| compound | symmetry | case | experiment | theory | remark | calculated band gap [eV] |
|---|---|---|---|---|---|---|
| CaAl2HfO6 | Imm2 | at 9 GPa | - | HSE06@PBE | - | 6.07 |
| Ba2BiTaO6 | Pmm2 | - | Ba2BiTaO6 (R-3): band gap = 3.2 eV (film, 40 nm, optical absorption) | GLLB-SC | - | 3.46 |
| β-yttrium pyrosilicate | #12 | +3% strain along the [001] axis, no transverse cell relaxation | - | DFT (PBEsol) | - | 4.80 |
| ordered Ge0.75Si0.25O2 | #65 | biaxially strained by +1.5% in the (001) plane | - | HSE06@PBE | - | 4.11 |
| CuPt-ordered GaAlAs2 | R3m | at 1.5 GPa | - | GW (G0W0 from PBEsol) | - | 1.60 |
| AsMgNa | #129 | - | - | GW (G0W0 from LDA) | - | 1.62 |
| sodium peroxide | #189 | - | - | HSE06@PBE | - | 3.79 |
| AgNi | #123 | - | - | TPSS | - | 0.00 |
| zinc orthotellurate | #146 | at the lattice parameters of Ni3TeO6 | - | DFT (PBEsol) | - | 1.49 |
| Hf2PtZn | #99 | - | - | revPBE | - | 0.00 |
| ordered Sn0.5Ge0.5Te | #12 | - | - | DFT (PBEsol) | doubtful: the gap is so narrow that the bands may be crossed or inverted | 0.09 |
| Cs2PbCdBr6 | Pmm2 | - | - | HSE06 hybrid DFT | - | 1.29 |
| boron nitride | #194 | biaxially strained by +0.5% in the (0001) plane | unstrained BN (hexagonal, P63/mmc): band gap = 6.4 eV (approximate) | vdW-DF-C09 | - | 3.47 |
| orthorhombic BTO | - | - | BaTiO3 (tetragonal, P4mm): band gap = 3.3 eV | HSE06 hybrid DFT | - | 3.74 |
| wurtzite gallium arsenide | - | - | GaAs (F-43m): band gap = 1.4 eV (300 K) | GW (G0W0 from LDA) | - | 0.93 |
| As2CaZn2 | #164 | - | - | B3LYP | - | 1.52 |